orthorhombic BaI2 (space group Pnma) by SevenNet-0 (machine-learned potential) -> formation energy from the elements -1.98 eV per atom; vs expt.: formation enthalpy = -144.7 kcal/mol, or -2.092 eV/atom (298.15 K)
WIrO4 (space group I41md) by PBEsol (remark: doubtful) -> electronic density of states near the Fermi level (within about 0.4 eV) 0.453 states/eV per atom
orthorhombic Al2InGaTe3Se (space group Immm, orthorhombic), (010) face, t_film = 8.8 Å by LDA -> E_vac − EF 4.66 eV
orthorhombic Cu3PAs (space group Pmm2, orthorhombic) by LDA -> electronic density of states near the Fermi level (within about 0.4 eV) 0.482 states/eV per atom
rhombohedral BaAl2B2O7 (space group R32, rhombohedral), neutral O monovacancy (V_{O}) (2-fold site), supercell size: 48 atoms by PBE0+D3(BJ) -> calculated largest eigenvalue gap in the neighborhood of the Fermi level 5.349 eV, calculated gap between the highest occupied and lowest unoccupied levels 5.349 eV; vs expt.: undoped BaAl2B2O7 (R32): optical gap = 6.19 eV
ZrMoS4 (space group P-6m2), Cl substituting for S (next to 3 Zr), 1 in 16 by PBE+D3(BJ) -> energy of substitution -0.80 eV
HfTiSi2 (space group P21/m), neutral Ti vacancy, 32-atom cell by r2SCAN -> electronic density of states near the Fermi level (within about 0.4 eV) 0.408 states/eV per atom
monoclinic GaTe, isolated sheet, number of layers: 2 by PBE+D4 (remark: doubtful: it includes the strain energy of another functional's geometry) -> cleavage energy Ecl 0.60 J m-2
orthorhombic FeCoB (space group Ima2, orthorhombic), (010) face, t_film = 7.5 Å by PET-OMat-S (machine-learned potential) -> surface formation energy 3.23 J m-2
ScBiSb2Te6 (space group Cm), sheet, 1 layer by rVV10 -> formation energy from the elements -0.32 eV per atom
cubic SrPtSi (space group P2_13, cubic), neutral Pt interstitial (Pt_{i}), vs. pure elements, 24 atoms/cell by WC (remark: doubtful: it includes the strain energy of another functional's geometry) -> E_form 0.92 eV
monoclinic NiTi (space group P2_1/m, monoclinic), (010) face, t_film = 11.9 Å by PBEsol -> surface formation energy 2.39 J m-2
HfWO4 (space group Cmmm), Si substituting for W, 1 in 4 by PBE -> electronic density of states near the Fermi level (within about 0.4 eV) 0.484 states/eV per atom
monoclinic Mg5CdSe4S2 (space group Cm, monoclinic) by PBEsol -> formation energy from the elements -1.16 eV per atom
Au, slab cut parallel to the (110) plane, roughly 9 angstroms thick by PBEsol -> E_vac − EF 5.08 eV
beta-GaN, N-site C (C_{N}), 1 in every 16 substituted by PBE -> lattice constant a 4.559 Å, ⟨d⟩ from the doped site to its 4 NNs 1.971 Å, volumetric strain based on volume per atom 0.678 %
orthorhombic Al4P2AsSb (space group Pmm2, orthorhombic) by PET-MAD-S 1.6+D3(BJ) (machine-learned potential) -> V/N 22.8 Å³/atom
tetragonal InGaBi2 (space group P4_2/nmc, tetragonal) by PW91 (remark: doubtful: it includes the strain energy of another functional's geometry) -> formation energy from the elements 0.04 eV per atom
trigonal Ni2Cu (space group P-3m1, trigonal), (11-20) face, t_film = 5.0 Å by PBE -> avg. NN distance rNN 2.426 Å, distance between the top and bottom atomic planes of the slab 3.725 Å, minimum interatomic distance 2.405 Å
monoclinic Ga2Al3As5 (space group Cm, monoclinic) by PBEsol (remark: doubtful: it relaxed to a cell whose proportions differ from the given one's by over 8%) -> directionally averaged hole effective mass (harmonic mean) 0.154 m0
monoclinic IrCo2NiSi4 (space group Pm, monoclinic), Co-site Cu (Cu_{Co}) (site 1 of 2), 1 in every 8 substituted by BLYP -> electronic density of states near the Fermi level (within about 0.4 eV) 0.322 states/eV per atom
rhombohedral GaAlO3 (space group R3c, rhombohedral) by PBE0@PBE -> calculated largest eigenvalue gap in the neighborhood of the Fermi level 6.435 eV, calculated gap between the highest occupied and lowest unoccupied levels 6.435 eV; vs expt.: GaAlO3 (alloy, R-3c): band gap = 6.45 eV (film, XPS energy-loss onset)
full-Heusler Co2FeAl, neutral Al monovacancy (V_{Al}), vs. pure elements, 32 atoms/cell by PBEsol -> E_form 3.50 eV
BaSrTi2O6 (space group R3m), neutral Ti vacancy (site 2 of 2), 30-atom cell by PBE -> calculated largest eigenvalue gap in the neighborhood of the Fermi level 0.913 eV, calculated gap between the highest occupied and lowest unoccupied levels 0.000 eV; vs expt.: Ba0.5Sr0.5TiO3 (alloy, Pm-3m): optical gap = 3.96 eV (film)